Computed values

Calculations on BeSnS2 [P3m1] (on the lattice of BeZnS2) with PBEsol (remark: doubtful) yield a mean carrier speed at the Fermi energy of 4.649 10⁵ m/s.

Calculations on cubic CoSn [Pm-3m] with r²SCAN (remark: doubtful) yield a mean carrier speed at the Fermi energy of 6.486 10⁵ m/s.

With LDA, we obtain for hexagonal NiTe [P63/mmc] (lattice parameters set to PdTe values) a mean carrier speed at the Fermi energy of 4.565 10⁵ m/s and a largest on-site spin moment of 0.000 Bohr magnetons.

Calculations on TiCoCu2 [P4mm] with LDA (VWN) yield a mean carrier speed at the Fermi energy of 2.867 10⁵ m/s.

Calculations on L12 Ag3In with PBEsol yield a mean carrier speed at the Fermi energy of 12.21 10⁵ m/s, a directionally averaged bare plasma frequency of 8.450 eV and a direction-averaged resistivity scaling figure of merit (ρ0λ) of 9.006 10⁻¹⁶ Ω m².

With r²SCAN, we obtain for tetragonal TiWAl2 [P4/mmm] (lattice parameters set to TiCuAl2 values) (remark: doubtful) a mean carrier speed at the Fermi energy of 3.456 10⁵ m/s.

With r²SCAN, we obtain for tetragonal TaGa3 [I4/mmm] (remark: doubtful) a mean carrier speed at the Fermi energy of 3.872 10⁵ m/s.

With WC, we obtain for cubic RuCu2Al [F-43m] a mean carrier speed at the Fermi energy of 5.199 10⁵ m/s.

Calculations on NiAs-type TiAs [P63/mmc] with PBE (remark: doubtful) yield a mean carrier speed at the Fermi energy of 2.730 10⁵ m/s.

Calculations on trigonal WMoGe [P3m1] with PBE yield a mean carrier speed at the Fermi energy of 3.008 10⁵ m/s.

Calculations on trigonal CuAl2 [P-3m1] (lattice parameters set to NiAl2 values) with RPBE (remark: doubtful) yield a mean carrier speed at the Fermi energy of 9.538 10⁵ m/s.

Calculations on TiS [P-6m2] with r²SCAN yield a mean carrier speed at the Fermi energy of 2.493 10⁵ m/s.

Calculations on cubic TiNbMoAl [F-43m] (lattice parameters set to TiNbMoRu values) with PBE yield a mean carrier speed at the Fermi energy of 2.283 10⁵ m/s.

With r²SCAN, we obtain for TaMo3 [P4/mmm] (on the lattice of WMo3) a mean carrier speed at the Fermi energy of 7.183 10⁵ m/s.

Calculations on AuCu3-type ScIn3 [Pm-3m] with PBEsol (remark: doubtful) yield a mean carrier speed at the Fermi energy of 6.409 10⁵ m/s.

Calculations on trigonal Au2PdIn [P3m1] with LDA (remark: doubtful) yield a mean carrier speed at the Fermi energy of 7.841 10⁵ m/s.

Calculations on hexagonal TiNbCu2 [P-6m2] with PBEsol (remark: doubtful) yield a mean carrier speed at the Fermi energy of 2.720 10⁵ m/s.

Calculations on alpha-Ti (at 3 gigapascals) with RPBE (remark: doubtful) yield a mean carrier speed at the Fermi energy of 2.584 10⁵ m/s.

With r²SCAN, we obtain for tetragonal TiAl3 [P4/mmm] (remark: doubtful) a mean carrier speed at the Fermi energy of 3.995 10⁵ m/s.

With PW91, we obtain for LaAlSi [P-6m2] a mean carrier speed at the Fermi energy of 4.112 10⁵ m/s.

With PBEsol, we obtain for cubic NaPd [Fd-3m] a mean carrier speed at the Fermi energy of 4.465 10⁵ m/s, a directionally averaged bare plasma frequency of 4.316 eV and a direction-averaged resistivity scaling figure of merit (ρ0λ) of 14.84 10⁻¹⁶ Ω m².

With LDA, we obtain for hexagonal VSe [P63/mmc] (remark: not the ground state; doubtful) a mean carrier speed at the Fermi energy of 2.310 10⁵ m/s.

With PW91, we obtain for rock-salt InP [Fm-3m] (remark: doubtful) a mean carrier speed at the Fermi energy of 7.308 10⁵ m/s.

Calculations on AuCu3-type LaBi3 with LDA (remark: doubtful) yield a mean carrier speed at the Fermi energy of 8.199 10⁵ m/s.

Calculations on cubic LiAg [Pm-3m] (lattice parameters set to MgAg values) with r²SCAN (remark: doubtful) yield a mean carrier speed at the Fermi energy of 9.603 10⁵ m/s.

With r²SCAN, we obtain for D022 VAl3 ((001)-plane biaxial strain: +2%) a mean carrier speed at the Fermi energy of 2.201 10⁵ m/s, a strain energy of 11.20 meV per atom and a mean biaxial stress (tension positive) of 5.941 GPa.

Calculations on trigonal AuCuAl2 [P3m1] with PBEsol yield a mean carrier speed at the Fermi energy of 8.564 10⁵ m/s, a Hill shear modulus of 25.95 GPa, a Young's modulus (Voigt–Reuss–Hill average) of 72.53 GPa, a C11 of 141.3 GPa, a C12 of 100.1 GPa and a C13 of 93.64 GPa.

With PBE, we obtain for cubic Ni3Si [Pm-3m] (+1.6% [111] uniaxial strain, lateral dimensions fixed) a mean carrier speed at the Fermi energy of 1.603 10⁵ m/s, a strain energy of 3.157 meV per atom and a uniaxial normal stress (compression negative) of 5.744 GPa.

Calculations on Ag [Fm-3m] (+1.5% shear strain between [110] and [001]) with r²SCAN yield a mean carrier speed at the Fermi energy of 14.68 10⁵ m/s, a directionally averaged bare plasma frequency of 9.327 eV, a direction-averaged resistivity scaling figure of merit (ρ0λ) of 8.524 10⁻¹⁶ Ω m² and a τ_shear of 0.324 GPa. When unstrained Ag (Fm-3m) is measured, the plasma energy is 9.01 eV (Drude fit by eye to infrared optical constants).

Calculations on tetragonal HfH2 with r²SCAN (remark: doubtful) yield a mean carrier speed at the Fermi energy of 5.437 10⁵ m/s.

With LDA, we obtain for AgAl [R-3m] (remark: doubtful) a mean carrier speed at the Fermi energy of 8.609 10⁵ m/s.

With BLYP, we obtain for L12 Ag3Mg a mean carrier speed at the Fermi energy of 13.02 10⁵ m/s.